DFT results

rSCAN gives ordered Sn<sub>0.3</sub>Ge<sub>0.6</sub>Si<sub>0.1</sub> (space group R3m) a calculated band gap of 0.0 eV.

MACE-MPA-0 (machine-learned potential) gives Ga<sub>3</sub>P<sub>2</sub>Sb (space group P3m1) a B<sub>0</sub> of 65 GPa.

PBE+D3(BJ) gives GaBO2S (space group Ima2) a calculated minimum vertical band gap of 2.232 eV.

PBE+D3(BJ) gives GeSSe (space group P3m1) (remark: doubtful) a c<sub>11</sub> of 98.46 GPa.

LDA gives In<sub>6</sub>N<sub>5</sub>P (space group P3m1) (+0.8% biaxial strain parallel to (0001)) a calculated band gap of 0.0 eV.

MS2 predicts that ordered PtGe<sub>0.5</sub>Si<sub>0.5</sub> (space group Pmc2<sub>1</sub>) (+2% biaxial strain parallel to (001)) has a D(E) averaged from about 0.2 eV below to about 0.2 eV above E<sub>F</sub> of 0.276 states/eV per atom.

PBE0 predicts that LiCoF4 (space group P21/c) (-3% uniaxial strain along [100]) (remark: not the ground state) has a calculated band gap of 4.7 eV.

PBE+D3(BJ) gives Ti2CS2 (space group I4/mmm) a mean atomic volume of 16 Å3/atom.

PET-OMAD-S (machine-learned potential) gives AlB<sub>4</sub>P<sub>5</sub> (space group Cm) (remark: doubtful: the cell isn't fully relaxed) a lowest Γ-point phonon frequency excluding acoustic modes (imaginary reported as negative) of 159.1 cm^-1.

LDA gives rock-salt NZr a formation energy from the elements of -2.2 eV/atom. When it is measured, the formation enthalpy is -87 kcal/mol (298 K).

GGA-PBEsol predicts that PbSb2O6-type CaO<sub>6</sub>Sb<sub>2</sub> (+0.75% uniaxial deformation along [1-100]) has a mean atomic volume of 13 Å3/atom. Experiment gives unstrained CaO6Sb2 (P-31m) a volume of 13.27 Å³/atom (294 K, diffraction).

r²SCAN gives BiO<sub>6</sub>Pb<sub>2</sub>Ta (space group Amm2) a formation energy from the elements of -1.8 eV/atom.

PET-OMat-S (machine-learned potential) predicts that GeI<sub>3</sub>Tl (space group R3m) has a formation energy from the elements of -0.6 eV/atom.

GGA-PBEsol gives MoSiC2 (space group P3m1) a mean atomic volume of 11 Å3/atom.

LAK gives zinc-blende Sn<sub>0.5</sub>Ge<sub>0.5</sub> a mean atomic volume of 31 Å3/atom.

r²SCAN gives Al<sub>3</sub>Ti (space group Pmm2) a D(E) averaged from about 0.2 eV below to about 0.2 eV above E<sub>F</sub> of 0.612 states/eV per atom, an avg. Fermi velocity v<sub>F</sub> of 4.840 10⁵ m/s and a structural energy difference relative to the C2/m form of -100.0 meV/atom.

PET-OMat-S (machine-learned potential) gives Al<sub>4</sub>CoCuNi<sub>2</sub> (space group Pmmm) (+2% uniaxial deformation along [010]) a strain energy per atom of 1.123 meV/atom and a σ<sub>uniaxial</sub> (tensile > 0) of 1.401 GPa.

GGA-PBEsol predicts that GaInO<sub>5</sub>Sn (space group P2/m) (remark: doubtful) has a direction-averaged hole mass m<sub>h</sub> (harmonic mean) of 3.972 mₑ.

r²SCAN+D4 gives antifluorite K<sub>2</sub>Te a modulus of rigidity (Hill average) of 7.04 GPa, an aggregate Young's modulus Y (VRH) of 18.25 GPa, a c<sub>11</sub> of 24.54 GPa, a c<sub>12</sub> of 10.14 GPa and a c<sub>44</sub> of 6.93 GPa.

TPSS predicts that Ta3AlC2 (space group P63/mmc) (+2% biaxial strain in the (0001) plane) has a D(E) averaged from about 0.4 eV below to about 0.4 eV above E<sub>F</sub> of 0.255 states/eV per atom.

PW91 predicts that a sheet of GeP (+2.4% biaxial strain in its plane) has an electron affinity of 4.1 eV.

GFN1-xTB (tight binding) predicts that lonsdaleite (C) (space group P6<sub>3</sub>/mmc) has a modulus of rigidity (Hill average) of 513.4 GPa, an aggregate Young's modulus Y (VRH) of 1164 GPa, a c<sub>11</sub> of 1258 GPa, a c<sub>12</sub> of 215.1 GPa, a c<sub>13</sub> of 94.82 GPa and a c<sub>33</sub> of 1437 GPa. When C (diamond, Fd-3m) is measured, the shear modulus is 535.7 GPa and the Young's modulus is 1143 GPa (CVD).

optB88-vdW predicts that O<sub>2</sub>PbZn (space group P4mm) (-1% uniaxial deformation along [100]) has a calculated band gap of 1.7 eV.

PET-MAD-S 1.6 (machine-learned potential) gives ordered Cd<sub>0.5</sub>Hg<sub>0.5</sub>S (space group C2) a mean atomic volume of 23 Å3/atom.

GGA-PBE predicts that Fe (space group I-43m) has a calculated band gap of 0.0 eV. Experiment gives Fe (phase not stated) a band gap of 0 eV (a metal, no gap).

GGA-PBEsol predicts that TaTi2MoCN3 (space group P3m1) has a density of states at the Fermi energy of 0.673 states/eV per atom, a spin polarization near the Fermi level of 19.95 % and a maximum local spin moment of 0.263 Bohr magnetons.

PET-OMat-S (machine-learned potential) predicts that C<sub>3</sub>N<sub>4</sub>Ti<sub>7</sub> (space group I4mm) has a lowest Γ-point phonon frequency excluding acoustic modes (imaginary reported as negative) of 120.4 cm^-1.

RPBE predicts that CW (space group F-43m) has a mean atomic volume of 13 Å3/atom. Experiment gives CW (P-6m2) a volume of 10.32 Å³/atom (diffraction).

SevenNet-0 (machine-learned potential) predicts that MoNbRe2 (space group C2/m) has a modulus of rigidity (Hill average) of 41.29 GPa, an aggregate Young's modulus Y (VRH) of 118.4 GPa, an isotropic Poisson ratio (VRH) of 0.433, a longitudinal sound speed in the polycrystalline material of 4.911 km/s, a polycrystalline shear wave velocity of 1.686 km/s and a Debye temperature (elastic) of 226.3 K.

GGA-PBEsol gives CNNbTa (space group Cm) a mean atomic volume of 11 Å3/atom.

EAM (force field) predicts that L11 PtPd (space group R-3m) has a mean atomic volume of 15 Å3/atom.

r²SCAN+rVV10 gives BiNbO<sub>6</sub>Sr<sub>2</sub> (space group P4/mmm) a D(E) averaged from about 0.2 eV below to about 0.2 eV above E<sub>F</sub> of 0.127 states/eV per atom.